DFT results

Within SevenNet-l3i5 (machine-learned potential), orthorhombic Ga3Ba7O2 (No. 65) is found to have a lowest zone-centre optic mode frequency (negative when imaginary) of 22.47 cm⁻¹.
cubic GaYF6 (No. 225) was studied in SevenNet-0 (machine-learned potential), where its ΔHf equals -3.34 eV/atom.
Within rVV10, monoclinic C26H10F4S4 (No. 14) (remark: without LO-TO splitting) is found to have a highest Γ-point phonon frequency of 3151 cm⁻¹.
β-strontium disilicide (No. 141) was studied in r2SCAN-L (remark: doubtful: it includes the strain energy of another functional's geometry), where its ΔHf equals -0.37 eV/atom. In the lab, it shows a formation enthalpy of -0.4177 eV/atom (298 K, Knudsen effusion mass spectrometry and weight loss).
monoclinic Ga2InBP4 (No. 6) was studied in sX-LDA, where its theoretical E_gap equals 0.78 eV.
Within SevenNet-l3i5 (machine-learned potential), triclinic SnCaCs2O4 (No. 2) (ordered variant in P-1) is found to have a ΔHf of -1.79 eV/atom.
Within PET-OMat-S (machine-learned potential), Mn2Ni3 (R-3m) is found to have a lowest zone-centre optic mode frequency (negative when imaginary) of 95.44 cm⁻¹.
Within SevenNet-0+D3(BJ) (machine-learned potential), trigonal ZrP2O6F2 (No. 164) is found to have a V/N of 13.7 A^3/atom.
cubic FeCu7 (No. 225) was studied in LDA (VWN) (remark: not the ground state), where its magnetic moment per atom equals 0.30 μ_B/atom.
Within TM, hexagonal GaCoU (No. 189) ((0001) biaxial strain, ε = +2.4%) is found to have a magnetic moment per atom of 0.46 μ_B/atom. In experiments on unstrained GaCoU (P-62m), the saturation moment per atom is 0.1867 μB (1.8 K, spontaneous magnetisation along c).
cubic GaCu2Mn (No. 216) was studied in RPA@PBEsol (remark: doubtful: it includes the strain energy of another functional's geometry), where its ΔHf equals -0.09 eV/atom.
trigonal YGeTaO6 (No. 162) was studied in DFT-PBEsol (remark: doubtful), where its directionally averaged hole effective mass (harmonic mean) equals 3.900 m_e.
Within DFT-HSE06, beta-Mn2V2O7 (C2/m) (-0.8% biaxial strain in the (001) plane) (remark: without LO-TO splitting) is found to have a highest Γ-point phonon frequency of 938 cm⁻¹.
Within r2SCAN+rVV10, GeSe2 (P-3m1) is found to have a V/N of 23.0 A^3/atom.
orthorhombic FeV (No. 74) was studied in PBEsol+DMFT, where its maximum PM-phase persistent d-shell moment equals 0.531 μB, its largest equal-time local magnetic moment of any d shell equals 1.852 μB and its quasiparticle mass enhancement equals 1.613.
Within DFT-PBEsol, Pb2Mg2SSe3 (P4mm) (-1.5% biaxial strain in the (110) plane) is found to have a V/N of 23.4 A^3/atom.